[DFT (LDA)] hexagonal Pt2NiCu [P-6m2] (remark: doubtful: it includes the strain energy of another functional's geometry): formation enthalpy = 0.0 eV/atom
[DFT-PBEsol] tetragonal Cs2SrPbCl6 [P4/mmm] (remark: doubtful: it includes the strain energy of another functional's geometry): formation enthalpy = -1.9 eV/atom
[DFT-PBEsol] cubic CoCuCr4O8 [F-43m] (remark: not the ground state; doubtful): formation enthalpy = -1.7 eV/atom
[RPBE] tetragonal LaYGa2O6 [P4/mmm]: formation enthalpy = -2.3 eV/atom
[MACE-MPA-0 (machine-learned potential)] orthorhombic CdHg3S3Te [Pmm2]: formation enthalpy = -0.1 eV/atom
[DFT-PBEsol] trigonal TiWN2 [P3m1]: formation enthalpy = -1.1 eV/atom
[DFT-PBE] D03 Fe3Al (remark: doubtful: it includes the strain energy of another functional's geometry): formation enthalpy = -0.2 eV/atom; vs measured: formation enthalpy -78 kJ/mol (assessed experimental data)
[DFT-r2SCAN] orthorhombic TiSiO4 [Cmmm] (remark: doubtful: it includes the strain energy of another functional's geometry): formation enthalpy = -3.1 eV/atom
[MS2] cubic Mg3Pt3As4 [P-43m] (remark: doubtful: it includes the strain energy of another functional's geometry): formation enthalpy = -0.3 eV/atom
[AM05] orthorhombic LiNb2O5 [Cmcm]: formation enthalpy = -2.6 eV/atom
[DFT-PBE] tetragonal Ir2Pd2AlAs [P4mm]: formation enthalpy = -0.3 eV/atom
[DFT (LDA)] rhombohedral FeCo3Ni [R3m] (remark: doubtful: it includes the strain energy of another functional's geometry): formation enthalpy = 0.1 eV/atom
[r2SCAN+D3(BJ)] orthorhombic MgZn2S2Te [Imm2] (remark: doubtful: it includes the strain energy of another functional's geometry): formation enthalpy = -1.0 eV/atom
[DFT-PBE] rhombohedral ordered HgSe0.5Te0.5 [R-3m]: formation enthalpy = -0.1 eV/atom
[DFT-PBEsol] tetragonal perovskite BaTiO3: formation enthalpy = -3.2 eV/atom; vs measured: formation enthalpy -1659.8 kJ/mol (298 K)
[WC] YScAl2As4 [R-3m] (remark: doubtful: it includes the strain energy of another functional's geometry): formation enthalpy = -0.8 eV/atom